DFT results

La3Cu4P4O2 (I4/mmm, no. 139) by PBEsol => atomic volume 16.3 A^3/atom
Sc4InAlN6 (P3m1, no. 156), substitutional tin on the indium site (SnIn), 1 of 4 replaced by PET-OMat-S (machine-learned potential) => energy of substitution 0.32 eV
Ru6RhAl7 (P4/mmm, no. 123) by PET-OMat-S (machine-learned potential) => ΔEf -0.70 eV/atom
ScGaAl2O6 (P-3m1, no. 164), (10-10) slab, 5.4-Å-thick slab by HSE06 => theoretical Eg^dir 3.869 eV
Cs3MoO3F3 (R3, no. 146), substitutional tantalum on the molybdenum site (TaMo), 1 of 4 replaced by HSE06 => lattice parameter a 6.812 Å, cell parameter along the c axis 16.54 Å, average distance from the impurity site to the 3 nearest atoms 1.865 Å, per-atom volume change ΔV/V0 0.743 %
WPt4 (I4/m, no. 87), (110) slab, 4.4-Å-thick slab by PBEsol => theoretical energy gap 0.00 eV
Ag3CuF8 (R-3m, no. 166), neutral copper-on-silver antisite defect (CuAg), supercell of 24 atoms by PBEsol => total spin magnetic moment of the cell 0.000 Bohr magnetons, maximum spin magnetic moment on a single atom 0.621 Bohr magnetons
MgSc2Co (P4/mmm, no. 123), (110) slab, 8.8-Å-thick slab by HSE06 => net magnetic moment μ 0.00 μB per atom
V5W2Cr (I4/mmm, no. 139) by MACE-MPA-0 (machine-learned potential) (remark: without LO-TO splitting) => highest-frequency Γ mode without LO–TO splitting 305 1/cm
Rh2In2Sn, slab model of the (10-10) surface, slab thickness of about 8 Å, indexed in the ordered cell, In atoms nearest the surface replaced with Ga by r2SCAN => density of electronic states g(E) within roughly 0.2 eV on either side of the Fermi level 0.466 states/eV per atom
kyanite (Al2SiO5) (P-1, no. 2) by HSE06 (remark: doubtful: it includes the strain energy of another functional's geometry) => ΔEf -3.06 eV/atom [measured: formation enthalpy -2594 kJ/mol, or -3.361 eV/atom (298 K, NIST-JANAF thermochemical tables)]
MgVO3 (Cmcm, no. 63), (010) slab, 15.2-Å-thick slab by HSE12s => theoretical energy gap 4.55 eV